First-principles data

According to DFT-r2SCAN, TiMo3 (space group Cmmm) has a computed energy band gap of 0.0 eV.
At the DFT-PBE level, monoclinic PtCo3GeSi3 (space group Pm, no. 6) (-1.2% biaxial strain parallel to (001)) shows a lattice constant a of 5.234 angstrom, a lattice parameter b of 3.217 angstrom, a unit cell dimension c of 6.095 angstrom, a mass density of 8.554 g cm⁻³, an avg. NN distance rNN of 2.309 angstrom and a minimum first-shell distance around Ge of 2.349 angstrom.
At the DFT (LDA) level, cubic YTiFe4 (space group F-43m, no. 216) (remark: doubtful) shows a net magnetic moment μ of 0.9 Bohr magnetons per atom.
According to MACE-MPA-0+D3(BJ) (machine-learned potential), orthorhombic ordered W0.75Mo0.25Te2 (space group Pmm2, no. 25) has a formation enthalpy of -0.1 eV/atom.
According to PET-OMat-S (machine-learned potential), rhombohedral LuMnNi4In2 (space group R-3m, no. 166) has a shear modulus (VRH average) of 27.88 GPa, a Young's modulus E in the Hill approximation of 77.28 GPa, a C11 of 192.7 GPa, a C12 of 92.80 GPa, a C13 of 75.11 GPa and a C33 of 154.2 GPa.
At the DFT-PBE level, monoclinic Pb3S2Se (space group C2/m, no. 12) (+3% shear, axes [001] and [010]) shows a strain energy per atom of 1.511 meV atom⁻¹ and a shear stress τ of 0.575 GPa.
At the PET-MAD-S 1.6 (machine-learned potential) level, halite (table salt) (ε = +2% along [001], all other strain components zero) (remark: without LO-TO splitting) shows a highest-frequency Γ mode without LO–TO splitting of 174 cm⁻¹. Measurements on NaCl (Fm-3m) find a highest zone-centre phonon of 164 cm⁻¹ (film, far-infrared transmission).
At the DFT-PBE level, rhombohedral ordered Cd0.5Hg0.5S0.5Te0.5 (space group R3m, no. 160) (+1.5% biaxial strain parallel to (0001)) shows a wavenumber of the lowest-lying optical phonon at the Brillouin zone centre (negative if imaginary) of 21.12 cm⁻¹.
At the DFT-HSE06 level, trigonal ordered Mg0.25Zn0.75S (space group P3m1, no. 156) (+1.5% biaxial strain parallel to (0001)) shows a computed energy band gap of 3.5 eV. Experimentally, Mg0.25Zn0.75S (alloy, P63mc) has a band gap of 3.95 eV (film, 300 K, optical transmission).
At the PBEsol+U level, EuTe (space group Fm-3m) shows a net magnetic moment μ of 3.5 Bohr magnetons per atom.
According to DFT-PBEsol, trigonal ordered Cd0.25Zn0.75S (space group P3m1, no. 156) (+3% biaxial strain parallel to (0001)) has a strain perpendicular to the (0001) plane of -2.001 %.
According to DFT-PBE, marcasite-type OsP2 (space group Pnnm) has a formation enthalpy of -0.5 eV/atom. In the lab, it shows a formation enthalpy of -33 kcal/mol (298 K).
According to DFT-PBEsol, rhombohedral ordered Sc0.8In0.2N (space group R-3m, no. 166) (-0.75% axial strain in the [11-20] direction) has a directionally averaged hole effective mass (harmonic mean) of 0.381 m₀, a strain energy per atom of 0.806 meV atom⁻¹ and a uniaxial normal stress (compression negative) of -2.827 GPa.
According to DFT-PBEsol, wurtzite InSb (space group P63mc) has an average volume per atom of 35 Å³/atom. In experiments on InSb (F-43m), the volume is 33.98 Å³/atom (diffraction).
At the DFT-PBE level, tetragonal ordered Hf0.5Zr0.5O2 (space group I-4m2, no. 119) (remark: without LO-TO splitting) shows a highest-frequency Γ mode without LO–TO splitting of 618 cm⁻¹.
According to HSE06@PBE, α-germanium monosulfide (+2% axial strain in the [010] direction) has a computed energy band gap of 1.7 eV. Measurements on unstrained GeS (Pnma) find a band gap of 1.8 eV (300 K).
According to PW91, TaAsO5 (space group Pnma) (+2.4% shear strain between [100] and [001]) has a computed energy band gap of 2.9 eV.
According to DFT-r2SCAN, cubic LaAl6 (space group Pm-3m, no. 221) has a formation enthalpy of 0.5 eV/atom.
At the DFT-PBE level, rhombohedral InGa5N6 (space group R3, no. 146) (+0.8% biaxial strain parallel to (11-20)) shows an average volume per atom of 13 Å³/atom.
At the DFT (LDA) level, monoclinic PbCd3Se2Te2 (space group Pm, no. 6) (-1.6% biaxial strain parallel to (010)) shows a computed energy band gap of 0.8 eV.
At the DFT-r2SCAN level, B1 lead(II) selenide shows a computed energy band gap of 0.6 eV. As measured, PbSe (Fm-3m) has a band gap of 0.27 eV (approximate).
According to EAM (force field), rhombohedral CoPd (space group R-3m, no. 166) has an average volume per atom of 13 Å³/atom.
According to SevenNet-0 (machine-learned potential), monoclinic ZrSi5N8 (space group Pm, no. 6) has an average volume per atom of 12 Å³/atom.
According to PBE+D3(BJ), Ga2SeS (space group P63mc) (-1% biaxial strain in the (0001) plane) has an average volume per atom of 23 Å³/atom.
According to PET-MAD-S 1.6 (machine-learned potential), VW2CN2 (space group Cm) (-3% biaxial strain in the (010) plane) has a strain energy per atom of 37.85 meV atom⁻¹ and an average in-plane normal stress (+ tensile, − compressive) of -21.83 GPa.
According to SevenNet-l3i5 (machine-learned potential), Pb3HfTi2O9 (space group P4/mmm) (remark: without LO-TO splitting) has a highest-frequency Γ mode without LO–TO splitting of 702 cm⁻¹.
According to PBE+D3(BJ), rhombohedral indium(III) sulfide (space group R-3m, no. 166) (-1.5% biaxial strain parallel to (0001)) (remark: without LO-TO splitting) has a highest-frequency Γ mode without LO–TO splitting of 298 cm⁻¹. Measurements on unstrained In2S3 (beta, I41/amd) find a highest zone-centre phonon of 368 cm⁻¹ (300 K, Raman).
According to DFT-PBEsol, rhombohedral magnesium silicon arsenide (space group R-3m, no. 166) has a formation enthalpy of -0.2 eV/atom.
According to HSEsol, murdochite-type Ni6MnO8 (remark: not the ground state) has a net magnetic moment μ of 1.0 Bohr magnetons per atom.
According to DFT-PBEsol, In2Ga2Al3As7 (space group I-4m2) (on the lattice of In2Ga2Al3P7) has a computed smallest direct gap of 1.127 eV.
According to DFT-PBEsol, tetragonal ordered Ba0.5Sr0.5Si2 (space group I-4m2, no. 119) (-0.75% biaxial strain parallel to (001)) has a mean density of states in a window of roughly ±0.2 eV centred on EF of 0.286 states/eV per atom, a strain energy per atom of 0.935 meV atom⁻¹ and an average in-plane normal stress (+ tensile, − compressive) of -0.861 GPa.
At the r2SCAN+rVV10 level, W3MoS8 (space group P-6m2) (+4.5% biaxial strain in the (0001) plane, other dimensions held) shows a computed energy band gap of 0.2 eV. Experimentally, Mo0.25W0.75S2 (alloy, P63/mmc) has an optical gap of 1.9 eV (1 layer, reflectance contrast at room temperature).